Simulation summary

PCl3 (No. 173) by DFT (LDA) (remark: doubtful: it includes the strain energy of another functional's geometry) => enthalpy of formation -0.84 eV per atom
zinc-blende SiGe (F-43m) by DFT (LDA) => bulk modulus B_0 84 GPa
ZnGaAlO4 (Imma) by DFT (r2SCAN) => shear modulus (VRH average) 97.99 GPa, modulus of elasticity (Hill average) 253.5 GPa, VRH Poisson's ratio 0.293, aggregate compressional wave velocity V_P 7.853 km/s, v_t (polycrystal) 4.246 km/s
aluminum tantalum oxide AlTaO4 (No. 166) by PET-OMat-S+D3(BJ) (machine-learned potential) (remark: without LO-TO splitting) => ω_max(Γ) 693 1/cm
scandium tantalum niobium oxide Sc2TaNbO8 (No. 5), constrained to the Y2TaNbO8 lattice by DFT-PBE => direction-averaged hole mass m_h (harmonic mean) 1.764 m_0
Cu6InBi (Pmm2), +1.5% biaxial strain in the (001) plane by PET-MAD-S 1.6 (machine-learned potential) => cell volume per atom 15.0 Å³ per atom
V-Zn compound V4Zn5 (No. 139), -0.8% biaxial strain parallel to (001) by AM05 => D(E) averaged from about 0.2 eV below to about 0.2 eV above E_F 0.707 states/eV per atom
α-Ti by PET-OMat-S (machine-learned potential) => frequency of the lowest Γ-point optical mode (negative values denote imaginary frequencies) 154.4 1/cm
gallium aluminum phosphide GaAlP2 (No. 160) by DFT-PBE (remark: without LO-TO splitting) => ω_max(Γ) 426 1/cm
manganese iron antimonide MnFeSb (No. 129), constrained to the MnFeAs lattice by DFT-PBE => avg. NN distance r_NN 2.457 Å, mean bond length between the Sb site and its 9 nearest neighbours 2.594 Å
Zn2SnGeO6 (No. 146) by MACE-MPA-0+D3(BJ) (machine-learned potential) => frequency of the lowest Γ-point optical mode (negative values denote imaginary frequencies) 113.8 1/cm
Nb5CN4 (R-3m), at 10 GPa by PET-MAD-S 1.6 (machine-learned potential) => cell volume per atom 10.6 Å³ per atom
aluminum indium gallium selenide Al2InGaSe6 (No. 146) by DFT-PBE => cell volume per atom 22.7 Å³ per atom
Ru-Co compound Ru2Co (No. 164) by DFT-PBE => cell volume per atom 13.0 Å³ per atom
CdO (Fm-3m), at 12 GPa by DFT-PBEsol => cell volume per atom 12.0 Å³ per atom [expt.: CdO (Fm-3m) at ambient pressure: volume = 12.94 Å³/atom (diffraction)]
yttrium scandium indium nitride Y2ScInN4 (No. 99) by DFT-PBE => direction-averaged hole mass m_h (harmonic mean) 0.379 m_0
titanium tantalum palladium silicide Ti2TaPd3Si3 (No. 38), shear strain of +3% between the [010] and [100] directions by DFT-PBEsol => D(E) averaged from about 0.2 eV below to about 0.2 eV above E_F 0.482 states/eV per atom, energy relative to the unstrained structure 5.188 meV atom⁻¹, τ 3.774 GPa
NaLiBa2Bi2 (P-62m) by DFT-PBE => cell volume per atom 36.1 Å³ per atom
tantalum selenide TaSe2, two-dimensional (2D) nanosheet, constrained to the TaS2 lattice by DFT (r2SCAN) => calculated E_gap 0.00 eV
Nb-Co-Ni compound Nb2CoNi (No. 47), constrained to the Mo2CoNi lattice by DFT (r2SCAN) => D(E) averaged from about 0.2 eV below to about 0.2 eV above E_F 0.864 states/eV per atom, mean magnitude of the group velocity on the Fermi surface 4.270 10⁵ m/s
molybdenum cobalt palladium silicide Mo2CoPdSi2 (No. 166) by DFT (LDA) => D(E) averaged from about 0.2 eV below to about 0.2 eV above E_F 0.654 states/eV per atom
Mg2Mn4S5Se (No. 156) by MACE-MPA-0 (machine-learned potential) => bulk modulus B_0 47 GPa
sodium potassium thallium fluoride Na2KTlF6 (No. 225) by DFT-PBEsol (remark: without LO-TO splitting) => ω_max(Γ) 501 1/cm
cadmium mercury zinc telluride CdHgZnTe3 (No. 156) by PBE+D3 => calculated E_gap 0.19 eV